Computed values

| crystal | space group | case | method | remark | result | experiment |
|---|---|---|---|---|---|---|
| Ti3O2 | R-3c | - | PBE+D2 | doubtful: it includes the strain energy of another functional's geometry | enthalpy of formation -2.1 eV atom⁻¹ | - |
| Rb2CO3 | P63/mcm | - | MS2 | - | computed Eg^dir 4.393 eV | - |
| CoRh | R-3m | (11-20) surface, film thickness 7.8 Å | optB86b-vdW | - | near-Fermi-level density of states (DOS, window half-width ≈ 0.2 eV) 1.560 states/eV per atom; spin polarisation near the Fermi level -18.88 %; maximum local spin moment 1.872 μ_B | - |
| O2Sn | P6_3mc | nanosheet, 1L nanosheet | r2SCAN+D3(BJ) | - | CBM depth below vacuum 5.3 eV | O2Sn (P42/mnm): electron affinity = 4.8 eV |
| Janus PtSSe | P3m1 | sheet, 4 layers | PBE+D3(BJ) | doubtful | work function Φ 5.6 eV | - |
| alpha-cristobalite O2Si | P4_12_12 | - | non-SCC DFTB (tight binding) | - | volume 14 Å3/atom | volume = 14.35 Å³/atom (diffraction) |
| AsNb4P3 | Pmm2 | neutral point defect V(Nb) (site 1 of 4), 32-atom simulation cell | PBEsol | - | near-Fermi-level density of states (DOS, window half-width ≈ 0.4 eV) 0.464 states/eV per atom | - |
| MoCrSi4 | C2/m | - | r2SCAN+rVV10 | - | volume 12 Å3/atom | - |
| HgZn3S2Te2 | P3m1 | Sb substituting for Te (site 1 of 4), 1 in 12 | PET-OMat-S (machine-learned potential) | - | substitutional energy 1.2 eV | - |
| SiTa2 | I4/mcm | neutral point defect V(Ta), supercell size: 24 atoms, chemical potential limit: Ta-rich | PBE | - | formation enthalpy 3.0 eV | - |
| face-centered cubic Ir | - | point defect Co(Ir), 1 of 27 replaced | PBEsol | doubtful | substitutional energy 0.1 eV | - |
| In2SeTe | R3m | nanosheet, 1L nanosheet | PBE+D3(BJ) | doubtful | ionization energy 5.3 eV | - |